{"formula": "Lu(SeO3)F", "sg": "P21/m", "xc": "r2SCAN+rVV10", "volume [Å³/atom]": 16}
{"formula": "Sc4GaN3", "sg": "P63/mmc", "xc": "r2SCAN", "volume [Å³/atom]": 14}
{"formula": "RbY(SeO3)2", "sg": "No. 62", "xc": "r2SCAN+rVV10", "volume [Å³/atom]": 17, "measured": "volume 17.33 Å³/atom (298 K, diffraction)"}
{"formula": "Au3In", "sg": "No. 59", "xc": "r2SCAN", "volume [Å³/atom]": 18, "measured": "volume 17.98 Å³/atom (diffraction)"}
{"formula": "CaAuIn", "sg": "No. 62", "xc": "r2SCAN", "volume [Å³/atom]": 24, "measured": "volume 23.72 Å³/atom (diffraction)"}
{"formula": "TiTaC2", "sg": "No. 166", "xc": "r2SCAN", "volume [Å³/atom]": 11}
{"formula": "BaTi2Nb2O6", "sg": "No. 123", "xc": "r2SCAN", "volume [Å³/atom]": 13}
{"formula": "Ga8BiAs7", "sg": "F-43m", "xc": "r2SCAN", "volume [Å³/atom]": 24}
{"formula": "Zr2Ni2Si3", "sg": "No. 63", "xc": "r2SCAN", "volume [Å³/atom]": 15}
{"formula": "Ni8GeSi7", "sg": "No. 2", "xc": "r2SCAN", "volume [Å³/atom]": 12}
{"formula": "Mn6CoRu", "sg": "No. 65", "xc": "r2SCAN", "volume [Å³/atom]": 13}
{"formula": "V4C", "sg": "No. 141", "xc": "r2SCAN", "volume [Å³/atom]": 12}
{"formula": "CaPtGa", "sg": "No. 198", "xc": "r2SCAN", "volume [Å³/atom]": 23, "measured": "CaPtGa (Pnma): volume 20.14 Å³/atom (diffraction)"}
{"formula": "Ba4O3", "sg": "R-3m", "xc": "r2SCAN", "volume [Å³/atom]": 26}
{"formula": "Cs2Mg3H8", "sg": "No. 12", "xc": "r2SCAN", "volume [Å³/atom]": 17}
{"formula": "chalcopyrite GaAlAs2", "sg": "No. 122", "xc": "r2SCAN+rVV10", "volume [Å³/atom]": 23}
{"formula": "MnAl2Si", "sg": "No. 194", "xc": "r2SCAN", "volume [Å³/atom]": 14}
{"formula": "Mg2ZnSe2S", "sg": "Cmc21", "xc": "r2SCAN", "volume [Å³/atom]": 24}
{"formula": "LuNiBC", "sg": "P4/nmm", "xc": "r2SCAN+rVV10", "volume [Å³/atom]": 11}
{"formula": "LaTc2Ge2", "sg": "No. 12", "xc": "r2SCAN", "volume [Å³/atom]": 19}
{"formula": "KOs2O6", "sg": "No. 2", "xc": "r2SCAN", "volume [Å³/atom]": 12, "measured": "KOs2O6 (Fd-3m): volume 14.25 Å³/atom (diffraction)"}
{"formula": "Sr3Ga2O6", "sg": "No. 146", "xc": "r2SCAN", "volume [Å³/atom]": 16}
{"formula": "Mg2Ir5GaB2", "sg": "No. 127", "xc": "r2SCAN", "volume [Å³/atom]": 13}
{"formula": "Cu27Ag13", "sg": "P1", "xc": "r2SCAN", "volume [Å³/atom]": 13}
{"formula": "HfRhZn", "sg": "No. 63", "xc": "r2SCAN", "volume [Å³/atom]": 16}
{"formula": "anti-CdI2-type Ta2C", "xc": "r2SCAN+rVV10", "volume [Å³/atom]": 14, "measured": "volume 13.77 Å³/atom (293 K, diffraction)"}
{"formula": "ThGe", "sg": "No. 225", "xc": "r2SCAN", "volume [Å³/atom]": 28, "measured": "volume 27.45 Å³/atom (diffraction)"}
{"formula": "CuHg2Te3", "sg": "No. 44", "xc": "r2SCAN+rVV10", "volume [Å³/atom]": 31}
{"formula": "MoZnAl2", "sg": "No. 139", "xc": "r2SCAN", "volume [Å³/atom]": 15}
{"formula": "V6Ga2H", "sg": "I4/mmm", "xc": "r2SCAN", "volume [Å³/atom]": 12}
{"formula": "Ba2HfTiO6", "sg": "No. 99", "xc": "r2SCAN", "volume [Å³/atom]": 14}
{"formula": "Y3InN", "sg": "No. 221", "xc": "r2SCAN", "volume [Å³/atom]": 22}